Computed values

r2SCAN+D3(BJ) run on ordered W0.25Mo0.75S0.5Te1.5 (space group Pm), Bi_Mo center (site 3 of 3), sublattice concentration 1/6 finished: lattice constant a = 6.359 Å, lattice constant b = 3.534 Å, lattice constant c = 13.43 Å, mean distance from the doped site to its 8 nearest neighbours = 2.998 Å, change in volume per atom = 4.867 %
r²SCAN run on Hf3Ti2Pt3 intermetallic (space group P6_3/mcm) finished: lattice constant a = 8.042 Å, lattice constant c = 5.113 Å
r²SCAN run on chalcopyrite AgAlS2 (space group I-42d), Cd_Ag center, sublattice concentration 1/8 finished: lattice constant a = 5.781 Å, lattice constant c = 10.34 Å, mean distance from the doped site to its 4 nearest neighbours = 2.666 Å, change in volume per atom = 1.670 %
r²SCAN run on HfCu2Al intermetallic (space group P6_3/mmc), Sn_Al center, sublattice concentration 1/8 finished: lattice constant a = 4.190 Å, lattice constant c = 7.970 Å, mean distance from the doped site to its 6 nearest neighbours = 2.613 Å, change in volume per atom = 1.271 %
r²SCAN run on Ti2Pt intermetallic (space group I4/mmm) finished: lattice constant a = 3.146 Å, lattice constant c = 9.615 Å, density = 10.15 g/cm³, mean distance to the nearest neighbour = 2.726 Å, shortest distance between two atoms = 2.726 Å
r²SCAN run on cobalt indium oxide (Co3In2O8) (space group C2/m) finished: lattice constant a = 10.37 Å, lattice constant b = 5.723 Å, lattice constant c = 4.834 Å
PBEsol run on lanthanum platinum germanide (LaPtGe3) (space group I4mm), Hf_La center, sublattice concentration 1/5 finished: lattice constant a = 4.515 Å, lattice constant c = 9.691 Å, mean distance from the doped site to its 17 nearest neighbours = 3.395 Å, change in volume per atom = -0.578 %
r²SCAN run on MgCN2 (space group R-3m), Cr_Mg center, sublattice concentration 1/16 finished: lattice constant a = 3.255 Å, lattice constant c = 14.14 Å, mean distance from the doped site to its 6 nearest neighbours = 2.203 Å, change in volume per atom = 0.064 %
r²SCAN run on Sr2CoCuP2 (space group P-6m2) finished: lattice constant a = 3.987 Å, lattice constant c = 8.857 Å, density = 4.899 g/cm³, mean distance to the nearest neighbour = 2.595 Å, shortest distance between two atoms = 2.302 Å
HSE06 run on magnesium vanadium oxide (Mg3V2O8) (space group Cmce) finished: lattice constant a = 6.040 Å, lattice constant b = 11.43 Å, lattice constant c = 8.288 Å [experimental value: a = 6.062, b = 11.44, c = 8.315 Å (powder, 298 K, X-ray diffraction, on the paper's own axes)]
r²SCAN run on Co4Pt5 intermetallic (space group I4/mmm), Fe_Pt center (next to 8 Co and 4 Pt), sublattice concentration 1/15 finished: lattice constant a = 8.077 Å, lattice constant c = 3.710 Å, mean distance from the doped site to its 12 nearest neighbours = 2.640 Å, change in volume per atom = -1.136 %
r2SCAN+D3(BJ) run on tantalum molybdenum sulfide (Ta2Mo3S10) (space group Cm) finished: lattice constant a = 23.90 Å, lattice constant b = 3.245 Å, lattice constant c = 7.092 Å, density = 5.860 g/cm³, mean distance to the nearest neighbour = 2.413 Å, β of the conventional cell = 91.46 °
r²SCAN run on cesium potassium copper antimonide (CsK2Cu3Sb2) (space group R-3m) finished: lattice constant a = 6.126 Å, lattice constant c = 22.16 Å
r²SCAN run on TaIrSi (space group Pnma) finished: lattice constant a = 6.399 Å, lattice constant b = 3.781 Å, lattice constant c = 7.276 Å [experimental value: a = 6.381, b = 3.787, c = 7.268 Å (diffraction, on the paper's own axes)]
r²SCAN run on stannite Cu2HgSnTe4, P_Hg center, sublattice concentration 1/4 finished: lattice constant a = 6.281 Å, lattice constant c = 12.26 Å, mean distance from the doped site to its 4 nearest neighbours = 2.749 Å, change in volume per atom = -0.179 %
r²SCAN run on Ge5Si9C2 (space group Pm), Al substituting for Si (site 4 of 9), 1 in 18 finished: lattice constant a = 6.465 Å, lattice constant b = 3.695 Å, lattice constant c = 12.40 Å, mean distance from the doped site to its 4 nearest neighbours = 2.403 Å, change in volume per atom = 0.590 %